* trigonal Pb$_2$NH (P$\bar{3}$m1, #164): r²SCAN V/N 17.6 Å^3/atom
* AlB2-type CaSi$_2$, at 2.5 GPa: HSE V/N 19.6 Å^3/atom [experimental value: CaSi2 (P-3m1) at ambient pressure: volume = 22.25 Å³/atom (diffraction)]
* GeSi2 (I41/amd), +1.6% biaxial strain in the (001) plane: GFN1-xTB (tight binding) V/N 23.2 Å^3/atom
* MgZnO2 (P-4m2), -3% biaxial strain in the (001) plane: rigid-ion Morse (force field) V/N 11.7 Å^3/atom
* cubic ZnSiO$_3$ (Pm$\bar{3}$m, #221): HSE V/N 8.5 Å^3/atom [experimental value: ZnSiO3 (C2/c): volume = 11.05 Å³/atom (diffraction)]
* orthorhombic WZrSi (Ima2, #46): GAM V/N 16.1 Å^3/atom
* rhombohedral Li$_2$KSb (R3m, #160): GGA-PBEsol V/N 29.4 Å^3/atom
* zincblende CdS (F$\bar{4}$3m, #216), -2% strain applied along the [110] axis: PET-OMAD-S (machine-learned potential) V/N 24.6 Å^3/atom [experimental value: unstrained CdS (F-43m): volume = 24.81 Å³/atom (diffraction)]
* rhombohedral NaSbSe$_2$ (R$\bar{3}$m, #166), ε$_{biax}$ = +1.5% in the (11$\bar{2}$0) plane: Hartree-Fock V/N 28.5 Å^3/atom
* Al3NPAs (P3m1), -1% uniaxial strain along [1-100]: CAM-B3LYP V/N 17.4 Å^3/atom
* orthorhombic PdNb$_5$ (Cmmm, #65): optPBE-vdW V/N 17.7 Å^3/atom
* rhombohedral ZnYAsO (R$\bar{3}$m, #166): GGA-PBEsol V/N 17.0 Å^3/atom
* hexagonal MoSiB$_4$ (P6/mmm, #191): r²SCAN V/N 8.9 Å^3/atom
* tetragonal MnCaSrSeO$_6$ (I$\bar{4}$, #82): PET-OMat-S (machine-learned potential) (remark: not the ground state) V/N 12.1 Å^3/atom
* hexagonal Ta$_3$C$_2$P (P6$_3$/mmc, #194): N12 V/N 12.1 Å^3/atom
* trigonal ordered Si$_{0.4375}$Ge$_{0.5625}$ (P3m1, #156): HSE V/N 21.6 Å^3/atom